When CSi7 in R3m, No. 160 is calculated with DFT (PBE), the V/N is 17.9 Å3/atom.

When CoPtNi2 in Pmmm, No. 47 is calculated with SevenNet-l3i5 (machine-learned potential), the V/N is 12.2 Å3/atom.

We ran DFT (PBE) on RuAl2 in I4/mmm, No. 139 (-1% [100] uniaxial strain) and found that its V/N is 13.9 Å3/atom.

When SnZrGe2 in P-4m2, No. 115 is calculated with MACE-MPA-0 (machine-learned potential), the V/N is 29.7 Å3/atom.

We ran DFT (PBE) on PbFCl-type BaFCl ((001) biaxial strain, ε = +2.4%) and found that its V/N is 24.4 Å3/atom. Experimentally, unstrained BaFCl (P4/nmm) has a volume of 23.25 Å³/atom (diffraction).

When TaHf3N4 in R-3m (at 1.5 GPa) is calculated with r2SCAN meta-GGA, the V/N is 11.3 Å3/atom.

We ran PET-OMat-S (machine-learned potential) on LuTiAl2O6 in P4/mmm, No. 123 (at 6 GPa) and found that its V/N is 9.5 Å3/atom.

When SnGeO4 in I-4 is calculated with DFT (PBE), the V/N is 19.6 Å3/atom.

When ordered PbSnTe0.5S0.5Se in P4/mmm, No. 123 ((100) biaxial strain, ε = -0.75%) is calculated with r2SCAN meta-GGA, the V/N is 28.9 Å3/atom.

When RhSn in P213, No. 198 (-0.5% [110] uniaxial strain) is calculated with r2SCAN meta-GGA, the V/N is 17.1 Å3/atom. Experiment gives unstrained RhSn (P213) a volume of 16.92 Å³/atom (diffraction).

We ran MACE-MPA-0 (machine-learned potential) on GeY2S4 in I-4m2, No. 119 and found that its V/N is 23.9 Å3/atom.

When ordered W0.75Mo0.25 in C2/m, No. 12 (Immm ordering) is calculated with EAM (force field), the V/N is 15.9 Å3/atom.

When NaLi3H4 in Pmmm (+1.5% biaxial strain in the (100) plane) is calculated with DFT (PBEsol), the V/N is 9.8 Å3/atom.

We ran DFT-LDA on Cr2OSe in P-4m2, No. 115 (FM ordering) and found that its V/N is 14.7 Å3/atom.

We ran MACE-MPA-0 (machine-learned potential) on ordered Ba0.5Sr0.5Hf0.5Zr0.5O3 in Pmmm, No. 47 and found that its V/N is 14.8 Å3/atom.

We ran PET-MAD-S 1.6+D3(BJ) (machine-learned potential) on ordered SnS1.75Se0.25 in P3m1, No. 156 ((0001) biaxial strain, ε = +2.4%) and found that its V/N is 23.9 Å3/atom.

When Ta2WSi3C6 in P3m1, No. 156 is calculated with DFT (PBE), the V/N is 12.2 Å3/atom.

We ran DFT-LDA on cubic indium nitride ((001) biaxial strain, ε = -1%) and found that its V/N is 15.0 Å3/atom. In the lab, unstrained InN (P63mc) shows a volume of 15.39 Å³/atom (diffraction).

When ordered Ge0.9Si0.1 in R3m, No. 160 (+2% [11-20] uniaxial strain) is calculated with GFN1-xTB (tight binding), the V/N is 24.3 Å3/atom.

When LiMg6MnO8 in P4/mmm, No. 123 ((100) biaxial strain, ε = -1%) is calculated with DFT (PBEsol), the V/N is 9.1 Å3/atom.

When CuScW2O8 in P2 is calculated with DFT-LDA, the V/N is 10.9 Å3/atom.

We ran rev-vdW-DF2 on CdGe2I6 in P-3m1, No. 164 and found that its V/N is 35.9 Å3/atom.

When La2ScAlO6 in R-3, No. 148 (-0.5% [1-100] uniaxial strain) is calculated with PET-OMat-S (machine-learned potential), the V/N is 12.3 Å3/atom.

When Lu2AgTl in Fm-3m, No. 225 (at 4.5 GPa) is calculated with PET-MAD-S 1.6 (machine-learned potential), the V/N is 22.3 Å3/atom.

We ran MACE-MPA-0 (machine-learned potential) on SrCrSi2 in I4/mmm, No. 139 (at 4 GPa) and found that its V/N is 19.4 Å3/atom.

When Cs2LiSbI6 in Fm-3m, No. 225 is calculated with DFT (PBEsol), the V/N is 40.9 Å3/atom.

We ran PET-OMAD-S (machine-learned potential) on BaTaS3 in P63/mmc and found that its V/N is 22.6 Å3/atom. Experimentally, it has a volume of 23.31 Å³/atom (diffraction).

We ran DFT (PBEsol) on Li3Nb2Ir3B in R3m and found that its V/N is 12.9 Å3/atom.

We ran optB88-vdW on Pb2ZrTaO6 in P4/mmm, No. 123 (at 12 GPa) and found that its V/N is 13.4 Å3/atom.

We ran CHGNet 0.3.0 (machine-learned potential) on Ti2VWSi8 in C222, No. 21 ((001) biaxial strain, ε = -2%) and found that its V/N is 13.4 Å3/atom.

When ordered Cd0.75Hg0.25Te in P-43m, No. 215 is calculated with Stillinger-Weber (force field), the V/N is 33.9 Å3/atom.

When Sb2Se2Te in R-3m (+3% biaxial strain in the (0001) plane) is calculated with DFT-LDA, the V/N is 27.7 Å3/atom. In experiments on unstrained Sb2Se2Te (R3m), the volume is 28.79 Å³/atom (diffraction).